Simulation summary

Compound  Space group  experiment  Functional  Remark  Result
Ni4Ta2O9  P-3c1  -  r²SCAN+U  -  maximum local moment m<sub>max</sub> 1.70 μ_B; magnetic polarization J 0.00 T; energy of the lowest non-ferromagnetic order relative to the ferromagnetic state -7 meV per magnetic atom
orthorhombic MgRuSn<sub>2</sub>  Cmcm, no. 63  -  r²SCAN+rVV10  the magnetic order is undecided  maximum local moment m<sub>max</sub> 0.23 μ_B; magnetic polarization J 0.03 T; magnitude of the spin polarization at the Fermi level 18 %; energy of the lowest non-ferromagnetic order relative to the ferromagnetic state 0.0 meV per magnetic atom
monoclinic CoTaTe<sub>3</sub>  P2<sub>1</sub>/m, no. 11  -  r²SCAN+rVV10  the magnetic order is undecided  maximum local moment m<sub>max</sub> 1.62 μ_B; magnetic polarization J 0.00 T; magnitude of the spin polarization at the Fermi level 0.00 %; energy of the lowest non-ferromagnetic order relative to the ferromagnetic state -3 meV per magnetic atom
monoclinic AgGe<sub>3</sub>S<sub>8</sub>F<sub>48</sub>  C2/m, no. 12  -  r²SCAN+rVV10  the magnetic order is undecided  maximum local moment m<sub>max</sub> 0.33 μ_B; magnetic polarization J 0.01 T; energy of the lowest non-ferromagnetic order relative to the ferromagnetic state 0.0 meV per magnetic atom
cubic Sr<sub>2</sub>CrReO<sub>6</sub>  Fm-3m, no. 225  Sr2CrReO6 (Fm-3m): saturation moment per atom 0.129 μB (film, magnetometry)  r2SCAN  -  maximum local moment m<sub>max</sub> 2.19 μ_B; magnetic polarization J 0.10 T; magnitude of the spin polarization at the Fermi level 100 %
rhombohedral Gd<sub>15</sub>Bi<sub>16</sub>InO<sub>48</sub>  R3, no. 146  -  r2SCAN  the magnetic order is undecided  maximum local moment m<sub>max</sub> 6.85 μ_B; magnetic polarization J 0.06 T; energy of the lowest non-ferromagnetic order relative to the ferromagnetic state -3 meV per magnetic atom
orthorhombic La<sub>3</sub>Co<sub>2</sub>Ga<sub>3</sub>  Cmcm, no. 63  -  r2SCAN  -  maximum local moment m<sub>max</sub> 1.57 μ_B; magnetic polarization J 0.00 T; magnitude of the spin polarization at the Fermi level 0.00 %; energy of the lowest non-ferromagnetic order relative to the ferromagnetic state -11 meV per magnetic atom
orthorhombic Zr<sub>15</sub>TaO<sub>32</sub>  I222, no. 23  -  r2SCAN  the magnetic order is undecided  maximum local moment m<sub>max</sub> 0.38 μ_B; magnetic polarization J 0.02 T; energy of the lowest non-ferromagnetic order relative to the ferromagnetic state 0.0 meV per magnetic atom
spinel CdFe<sub>2</sub>O<sub>4</sub>  Fd-3m, no. 227  -  r²SCAN+U  -  maximum local moment m<sub>max</sub> 4.02 μ_B; magnetic polarization J 0.00 T; energy of the lowest non-ferromagnetic order relative to the ferromagnetic state -19 meV per magnetic atom
fcc Fe<sub>23</sub>B<sub>6</sub>  -  saturation magnetisation 1.7 T (298 K)  r2SCAN  -  maximum local moment m<sub>max</sub> 3.08 μ_B; magnetic polarization J 2.21 T; magnitude of the spin polarization at the Fermi level 37 %; energy of the lowest non-ferromagnetic order relative to the ferromagnetic state 51 meV per magnetic atom
Sr2Mn2O5  Pbam  ordered moment 3.44 μB (for Mn, 20 K, neutron powder diffraction)  r²SCAN+rVV10  -  maximum local moment m<sub>max</sub> 3.04 μ_B; magnetic polarization J 0.00 T; energy of the lowest non-ferromagnetic order relative to the ferromagnetic state -92 meV per magnetic atom
monoclinic MnFeB<sub>2</sub>  P2<sub>1</sub>/m, no. 11  MnFeB2 (alloy, Pnma): saturation moment per atom 0.6816 μB (magnetometry)  r2SCAN  -  maximum local moment m<sub>max</sub> 2.17 μ_B; magnetic polarization J 1.48 T; magnitude of the spin polarization at the Fermi level 17 %; energy of the lowest non-ferromagnetic order relative to the ferromagnetic state 59 meV per magnetic atom